Formula & Space group & System & Method & Remark & Result & experimental value \\
\hline
fluorite-type strontium chloride & Fm-3m & (110) face, thickness t = 17.1 Å & DFT (PBEsol) & - & surface energy γ 0.31 J/m2 & - \\
Li3NbTeS3 & R3m & - & PET-OMAD-S (machine-learned potential) & - & aggregate shear-wave velocity V_S 1.465 km/s; θ_D^el 159.0 K & - \\
LaAl2Ge2 & P-3m1 & neutral vacancy on the La sublattice, -1.5% biaxial (0001) strain, 45-atom supercell, elemental reference states & r2SCAN meta-GGA & - & defect formation energy 2.68 eV & - \\
SnCdTe2 & R-3m & (11-20) face, thickness t = 4.4 Å & DFT (PBEsol) & - & ionization energy 4.92 eV & - \\
Al2BAs3 & P3m1 & (11-20) face, thickness t = 7.6 Å & DFT (PBEsol) & - & electron affinity 4.44 eV & - \\
Mg3Lu & Pm-3m & (111) face, thickness t = 10.4 Å & DFT-LDA & - & calculated energy gap 0.00 eV & - \\
MgGeN2 & R3m & - & LAK & - & calculated largest E_g near the Fermi energy 0.914 eV; calculated E_LUMO − E_HOMO 0.914 eV & MgGeN2 (Pna21): band gap = 4.28 eV (film, optical transmittance) \\
MnFe & P4/mmm & (110) face, thickness t = 5.1 Å & DFT (PBE) & doubtful & workfunction 4.03 eV & - \\
low quartz (silica) & - & (0001) face, thickness t = 5.5 Å & HSE06@PBE & - & electron affinity 4.36 eV & SiO2 (amorphous): electron affinity = 0.9 eV (298 K) \\
TaWS4 & Cm & freestanding sheet, 2-layer slab & rVV10 & - & workfunction 5.95 eV & - \\
Ga2S3 (gallium(III) sulfide) & R-3c & - & DFT (PBE) & - & heat of formation -0.50 eV atom⁻¹ & Ga2S3 (Cc): formation enthalpy = -516 kJ/mol (298 K, thermochemical tables) \\
Co3Sn2S2 & R-3m & - & r2SCAN+rVV10 & - & mean density of states in a window of roughly ±0.4 eV centred on E_F 0.344 states/eV per atom; spin polarisation in the vicinity of the Fermi level 60.12 %; largest single-site spin moment (m_max) 0.425 μ_B & ordered moment = 0.3 μB (rhombohedral shandite, for Co, earlier transport measurements as cited) \\